First-principles data

Calculations on Al2 Ca3 Si2 in Immm (axes labelled in order of increasing length, a to c) with r2SCAN yield an a of 4.083 Å, a cell parameter along the b axis of 4.546 Å and a length of lattice vector c of 18.454 Å. Experimentally, Al2 Ca3 Si2 (Immm) has a = 4, b = 4.576, c = 18.24 Å (diffraction, on the paper's own axes).
With r2SCAN, we obtain for layered hexagonal (held flat) AlN with B on 12.5% of the cation sites (stress-free, one quasi-random Al42B6N48 cell) (remark: not checked against measurements) a lattice constant a of 3.155 Å and a unit-cell dimension along the c axis of 4.432 Å.
Calculations on polar Pca2₁ ZrO2 containing Mn on 9.38% of cation sites together with compensating O-site vacancies on 4.69% of O sites (stress-free, Zr29Mn3O61 SQS supercell, one configuration) with LDA (remark: not checked against measurements; a more distorted form of the stress-free polar phase is lower) yield a lattice constant a of 5.157 Å, a cell parameter b of 5.036 Å and a unit-cell dimension along the c axis of 5.039 Å.
Calculations on Zr-doped Sr3Ti2O7 (Ruddlesden-Popper phase, 1 Ti replaced per 2 formula units) (stress-free, space group C2, the ideal Ruddlesden-Popper cell's axes a ≤ b) with r²SCAN+rVV10 (remark: not checked against measurements) yield an a of 3.927 Å, a unit-cell edge length b of 3.927 Å, a length of lattice vector c of 20.635 Å, a volume per formula unit of 159.11 Å3 and a ⟨B–X–B⟩ angle (B = octahedral cation, X = bridging anion) of 171.3 deg.
With r2SCAN, we obtain for H1 Pd3 Tl1 in Pm-3m an a of 4.092 Å. Measurements on it find a = 4.063 Å (X-ray and neutron powder diffraction).
With PBEsol, we obtain for AlN (wurtzite), Zn content 16.7% and Zr content 16.7% of cation sites ((0001) thin film under +3% biaxial strain, one quasirandom Al32Zn8Zr8N48 supercell) (remark: not checked against measurements) a lattice constant a of 3.322 Å and a unit-cell dimension along the c axis of 4.890 Å.
Calculations on polar Pca2₁ HfO2 containing Sr on 3.12% of cation sites together with compensating O-site vacancies on 1.56% of O sites ((111) thin film under +1% biaxial strain, one quasirandom Hf31SrO63 supercell) with LDA (remark: not checked against measurements) yield a lattice constant a of 5.214 Å, a cell parameter b of 5.003 Å and a unit-cell dimension along the c axis of 5.035 Å.
Calculations on L12 ScGa3 in Pm-3m with r2SCAN yield an a of 4.0733 Å. Experiment gives it a = 4.095 Å (AuCu3 type).
Calculations on ZB AlN containing 8.33% calcium and 4.17% vanadium (cation basis) (stress-free, Al42Ca4V2N48 SQS supercell, one configuration) with PBEsol (remark: not checked against measurements) yield a lattice constant a of 4.449 Å.
With r²SCAN+rVV10, we obtain for Hf0.5Zr0.5O2 in the polar orthorhombic Pca2_1 phase ((001) thin film under +2% biaxial strain, one quasirandom Hf16Zr16O64 supercell) (remark: not checked against measurements) a lattice constant a of 5.355 Å, a cell parameter b of 5.141 Å and a unit-cell dimension along the c axis of 5.006 Å.
Calculations on magnesium and titanium co-doped AlN, hexagonal BN-like polymorph with planarity enforced, 8.33% and 8.33% of cation sites respectively (Al40Mg4Ti4N48 SQS supercell, one configuration, coherent with wurtzite (0001) at 0% biaxial strain) with LDA (remark: not checked against measurements) yield a lattice constant a of 3.131 Å and a unit-cell dimension along the c axis of 4.352 Å.
With r2SCAN, we obtain for Ge2 Ir3 La1 in P6/mmm an a of 5.678 Å and a length of lattice vector c of 3.802 Å.